Calculated properties

According to HSE, Hg$_{3}$AsS$_{4}$Br [#186] has a calculated widest gap near the Fermi level of 2.421 eV and a calculated gap between filled and empty levels of 2.421 eV. In the lab, it shows an optical gap of 2.43 eV (taken as an indirect gap, at room temperature, from a Tauc plot of absorption, on a single crystal).
At the GGA-PBEsol level, Ti$_\text{Mg}$ in wurtzite-derived Mg$_{2}$PN$_{3}$ (1 out of 12) shows a calculated widest gap near the Fermi level of 2.451 eV and a calculated gap between filled and empty levels of 0.118 eV. As measured, undoped Mg2PN3 (Cmc21) has a band gap of 5.3 eV (powder, N K-edge X-ray emission and absorption spectroscopy).
At the HSE level, V substituting for Ti (site 1 of 2) in TiSi3C4 [P3m1] (12.5% V) shows a calculated widest gap near the Fermi level of 0.882 eV, a calculated gap between filled and empty levels of 0.000 eV, a net spin moment of the cell of 1 μB and a largest spin moment on one atom of 0.435 μB.
According to HSE, a neutral N vacancy (next to 3 Sc and 3 Y) in YScN2 [P-3m1] (48-atom cell) has a calculated widest gap near the Fermi level of 0.731 eV and a calculated gap between filled and empty levels of 0.000 eV.